DFT results

Crystal	Space group	System	Theory	Remark	Result	expt.
TaNbSb<sub>2</sub>	Cm	-	DFT-PBEsol	-	incompressibility 144 GPa	-
WReS<sub>4</sub>	-	two-dimensional crystal	DFT-r2SCAN	-	workfunction 4.4 eV	-
nickeline (NiAs)	P63/mmc	-	DFT-PBE	-	electronic DOS in a window of about ±0.2 eV centered on the Fermi energy 0.600 states/eV per atom	-
Pb2ZrTiO6	P4/mmm	-	DFT-PBEsol	without LO-TO splitting	ω<sub>max</sub>(Γ) 794 cm^-1	-
Au<sub>3</sub>CuSn<sub>4</sub>	P-3m1	-	revPBE	-	electronic DOS in a window of about ±0.2 eV centered on the Fermi energy 0.372 states/eV per atom	-
ZnMnS<sub>2</sub>	P3m1	-	DFT-PBE	-	max. atomic spin moment m<sub>s</sub> 4.239 μB	-
SnMoSe<sub>4</sub>	P-6m2	-	rVV10	-	volume per atom 24 Å³ per atom	-
Mn2Ni4HgGe	R-3m	-	DFT-r2SCAN	doubtful: it includes the strain energy of another functional's geometry	E<sub>f</sub> -0.2 eV per atom	-
Ba2FeNbO6	Fm-3m	-	MACE-MPA-0 (machine-learned potential)	without LO-TO splitting	ω<sub>max</sub>(Γ) 728 cm^-1	-
NiCu<sub>4</sub>Al<sub>7</sub>	Pmmm	-	DFT-PBE	-	computed bandgap energy 0.0 eV	-
Fe<sub>3</sub>Pd<sub>2</sub>	P4/mmm	-	SevenNet-l3i5 (machine-learned potential)	without LO-TO splitting	ω<sub>max</sub>(Γ) 353 cm^-1	-
rock-salt NaF	Fm-3m	-	DFT-PBEsol	without LO-TO splitting	ω<sub>max</sub>(Γ) 245 cm^-1	highest zone-centre phonon 250.5 cm⁻¹
Ge<sub>5</sub>SSe<sub>2</sub>Te<sub>2</sub>	Cm	biaxial ε<sub>∥</sub> = -1.5%, (001) plane	DFT (LDA)	-	computed smallest valence-to-conduction band gap at the same k-point 0.369 eV	-
YGaAlN3	Cm	Cm order with 29% unlike pairs	PET-MAD-S 1.6 (machine-learned potential)	-	E<sub>f</sub> -1.3 eV per atom	-
bronze-phase TiO<sub>2</sub>	-	+2.4% uniaxial strain parallel to [001]	GFN1-xTB (tight binding)	-	volume per atom 11 Å³ per atom	unstrained TiO2 (P42/mnm): volume 10.41 Å³/atom (diffraction)
trilayer nickelate La<sub>4</sub>Ni<sub>3</sub>O<sub>8</sub>	-	biaxial ε<sub>∥</sub> = +2%, (100) plane	DFT-PBE	doubtful	net spin moment 0.1 μB/atom	-